DFT results

formula; symmetry; case; measured; functional; remark; result
TaAlSr₂O₆; P4/mmm, tetragonal; (110)-plane biaxial strain: -0.75%; -; PBEsol; -; "strain energy Es 1.682 meV per atom; mean biaxial stress (tension positive) -2.748 GPa"
SnSi₂Ge₃; I4̄m2, tetragonal; -; -; LDA; -; bulk modulus B 74 GPa
AgK₃Cs₂O₂Te; P4̄m2, tetragonal; -; -; MACE-MPA-0 (machine-learned potential); -; "Hill shear modulus 9.93 GPa; E_VRH 25.66 GPa; stiffness matrix element C11 34.82 GPa; stiffness matrix element C12 9.50 GPa; stiffness matrix element C13 13.46 GPa; stiffness matrix element C33 45.96 GPa"
ordered Sn₀.₁Si₀.₉; I4̄, tetragonal; -; -; PET-OMat-S (machine-learned potential); -; bulk modulus B 80 GPa
GaInAsSb; R3m, rhombohedral; uniaxial strain ∥ [112̄0]: +1.5%; -; r²SCAN+rVV10; doubtful: the gap is so narrow that the bands may be crossed or inverted; calculated band gap 0.11 eV
CdCrS2; R3m; -; -; PET-OMat-S (machine-learned potential); -; "stiffness matrix element C44 7.22 GPa; ν_VRH 0.430; polycrystalline longitudinal sound velocity 4.118 km s⁻¹; vt (polycrystal) 1.444 km s⁻¹; θD from the mean sound velocity 171.1 K"
TlCoAlF6; P321; -; -; r2SCAN; -; largest on-site spin moment 2.790 μB
CoRuLa₂O₆; Fm3̄m, cubic; -; -; LDA; -; lowest zone-centre optic mode frequency (negative when imaginary) -202.7 cm⁻¹
Na2LiS3; Amm2; +2% biaxial strain in the (001) plane; -; RPBE; -; electron effective mass m* 0.37 m_0
cubic MoBaO₃; -; -; -; SevenNet-0 (machine-learned potential); -; bulk modulus B 137 GPa
SnRuSr₂O₆; I4/m, tetragonal; -; -; r2SCAN; "not the ground state; doubtful: it includes the strain energy of another functional's geometry"; E_form -2.26 eV per atom
Bi₂MnP₂I₂; R3̄m, rhombohedral; -1.5% biaxial strain parallel to (0001), zero out-of-plane strain; -; rev-vdW-DF2; -; "largest on-site spin moment 4.018 μB; strain energy Es 4.019 meV per atom; mean biaxial stress (tension positive) -1.482 GPa"
VMo₂WSO₇; Cm, monoclinic; -; -; LDA; -; volume 11.7 Å³/atom
SiSe₂; I4̄2d, tetragonal; -; SiSe2 (Ibam): volume = 28.25 Å³/atom (diffraction); PET-OMat-S+D3(BJ) (machine-learned potential); -; volume 25.2 Å³/atom
wurtzite ZnS; P6₃mc, hexagonal; -; ZnS (F-43m): highest zone-centre phonon = 277 cm⁻¹ (Raman scattering at room temperature); r²SCAN+D4; without LO-TO splitting; highest Γ-point phonon frequency 345 cm⁻¹
NiAs-type MoN; P6₃/mmc, hexagonal; -; MoN (hexagonal): density = 9.18 g/cm³ (theoretical density); PBEsol; -; "lattice parameter a 2.833 Å; unit-cell edge length c 5.640 Å; density 9.317 g/cc; avg. NN distance rNN 2.159 Å; minimum distance from Mo to its nearest neighbors 2.159 Å; longest center-to-vertex distance in the Mo coordination polyhedron 2.159 Å"
HfVN2; P4/mmm; spins alternating (110) planes; -; PBEsol; -; volume 10.2 Å³/atom
NiCdO₂; R3̄m, rhombohedral; -; -; PBE+U; -; "reciprocal of the direction-averaged inverse hole effective mass 1.101 m_0; largest on-site spin moment 1.726 μB"
CdI2-type HfS₂; -; uniaxial [112̄0] strain of +2%, laterally clamped; unstrained HfS2 (1T layered, P-3m1): band gap = 2.0 eV; HSE06@PBE; -; calculated band gap 1.82 eV
LuYSi₂O₇; C2, monoclinic; (001)-plane biaxial strain: +0.8%; -; PBE; doubtful; reciprocal of the direction-averaged inverse hole effective mass 2.507 m_0
Janus SnSSe; P3m1; -; -; MACE-MPA-0+D3(BJ) (machine-learned potential); -; volume 24.0 Å³/atom
ordered Sn₀.₁₂₅Si₀.₈₇₅; P4̄3m, cubic; (001)-plane biaxial strain: +0.5%; -; LDA; -; lowest zone-centre optic mode frequency (negative when imaginary) 92.87 cm⁻¹
delta-TiH₂; Fm3̄m, cubic; under 1.5 GPa pressure; -; PBE; -; "D(E) averaged from about 0.2 eV below to about 0.2 eV above EF 0.578 states/eV per atom; mean Fermi velocity ⟨vF⟩ 1.909 10⁵ m/s; intraband plasma frequency ωp (isotropic average) 2.880 eV; direction-averaged ρλ 10.87 10⁻¹⁶ Ω m²"
GeSi₂N₄; Pm, monoclinic; (001)-plane biaxial strain: +3%; -; PBE; -; volume 11.7 Å³/atom